First-principles data

Cu12As4S13 in I-43m; PET-OMAD-S (machine-learned potential); volume 17.5 Å³ per atom [expt.: volume 18.24 Å³/atom (diffraction)]
Sr2HfTiO6 in P4/mmm, no. 123, at 6 GPa; PET-OMAD-S (machine-learned potential); volume 12.4 Å³ per atom
HfNb2Si6 in C222; PET-OMAD-S (machine-learned potential); volume 14.8 Å³ per atom
MgHg4S5 in I-4, no. 82, +1.5% uniaxial strain along [110]; DFT-PBEsol; volume 24.9 Å³ per atom
GeSiO4 in P6_3mc, no. 186; PET-MAD-S 1.6 (machine-learned potential); volume 18.7 Å³ per atom
PbZrO3 in Pm-3m, no. 221, at 5 GPa; rev-vdW-DF2; volume 14.0 Å³ per atom [expt.: PbZrO3 (Pbam) at ambient pressure: volume 14.25 Å³/atom (300 K, diffraction)]
MnS in P63/mmc, at 5 GPa; DFT-PBEsol; volume 12.5 Å³ per atom [expt.: MnS (F-43m) at ambient pressure: volume 21.95 Å³/atom (diffraction)]
Co2NiCu2Al5 in P4mm, no. 99, -0.75% biaxial strain in the (001) plane; DFT-PBEsol; volume 11.9 Å³ per atom
α-SnO in P4/nmm, no. 129; optB86b-vdW; volume 17.7 Å³ per atom [expt.: volume 17.46 Å³/atom (diffraction)]
CdTe in P6422; PET-MAD-S 1.6 (machine-learned potential); volume 31.4 Å³ per atom [expt.: CdTe (F-43m): volume 34.01 Å³/atom (diffraction)]
Ge6SSe2Te3 in C2/m, no. 12, at 1.5 GPa; DFT-PBEsol; volume 22.5 Å³ per atom
WNb3O8 in Pmmm; PET-OMat-S (machine-learned potential); volume 12.3 Å³ per atom
Mg2GeSnN4 in Pc, no. 7, +1% biaxial strain in the (001) plane; PBE+D3(BJ); volume 13.1 Å³ per atom
anti-K2NiF4-type Ba4Sb2O; MACE-MPA-0 (machine-learned potential); volume 37.2 Å³ per atom [expt.: volume 33.55 Å³/atom (diffraction)]
BaSrTiZrO6 in Pmmm, no. 47; SevenNet-0 (machine-learned potential); volume 13.9 Å³ per atom
TiNbCl6 in Fm-3m, no. 225, at 1 GPa; MACE-MPA-0 (machine-learned potential); volume 28.6 Å³ per atom
Heusler FeCo2In in Fm-3m, +1% uniaxial strain along [111]; DFT-PBEsol; volume 12.8 Å³ per atom [expt.: unstrained FeCo2In (Fm-3m): volume 11.67 Å³/atom (diffraction)]
B1 InN; DFT-PBEsol (remark: doubtful); volume 12.6 Å³ per atom [expt.: InN (P63mc): volume 15.39 Å³/atom (diffraction)]
ZrMoC2 in P4/mmm; PET-OMAD-S (machine-learned potential); volume 11.3 Å³ per atom
LiRh3 in Imm2, no. 44, +0.8% biaxial strain in the (100) plane; DFT-PBE; volume 13.7 Å³ per atom
Fe3Ni3O8 in Imm2, no. 44, +1.6% uniaxial strain along [001]; MACE-MPA-0 (machine-learned potential); volume 11.0 Å³ per atom
CdI2-type HfSe2, -3% biaxial strain in the (0001) plane; DFT (LDA); volume 22.2 Å³ per atom
Sc2Ni2N3I3 in P-6m2, no. 187; PET-OMat-S (machine-learned potential); volume 19.1 Å³ per atom
WZrSe4 in P-6m2; PBE+D3(BJ); volume 22.0 Å³ per atom